1. CMoV (P2/m): GGA-PBEsol mean atomic volume 11.4 Å^3/atom
2. Ga3BN2P2 (P-4m2): OFR2 mean atomic volume 13.4 Å^3/atom
3. HfInIr2 (I4/mmm): r2SCAN meta-GGA mean atomic volume 16.9 Å^3/atom
4. AsIn6N2PSb2 (Cm): GGA-PBEsol mean atomic volume 24.9 Å^3/atom
5. Ga2Te3 (I4_1md), (001)-plane biaxial strain: +1.5%: PET-MAD-S 1.6 (machine-learned potential) mean atomic volume 36.2 Å^3/atom
6. alpha-Ta2C (P-3m1), -0.8% biaxial strain in the (11-20) plane: HSE06 hybrid DFT mean atomic volume 13.6 Å^3/atom; vs experiment: unstrained Ta2C (P-3m1): volume = 13.77 Å³/atom (293 K, diffraction)
7. Al2PSb (R3m), pressurized to 4 GPa: r2SCAN meta-GGA mean atomic volume 23.5 Å^3/atom
8. AlC2Nb4Si (P-6m2): GGA-PBEsol mean atomic volume 14.0 Å^3/atom
9. AsCu3S4 (Pmn2_1), (100)-plane biaxial strain: -0.5%: GGA-PBEsol mean atomic volume 17.6 Å^3/atom; vs experiment: unstrained AsCu3S4 (Pmn21): volume = 18.46 Å³/atom (diffraction)
10. CdIn2O6Si (R-3): r2SCAN meta-GGA mean atomic volume 11.4 Å^3/atom
11. Cu4Si (I4/m): GGA-PBEsol mean atomic volume 11.5 Å^3/atom
12. AuIRb2 (Cmcm): r2SCAN meta-GGA mean atomic volume 43.5 Å^3/atom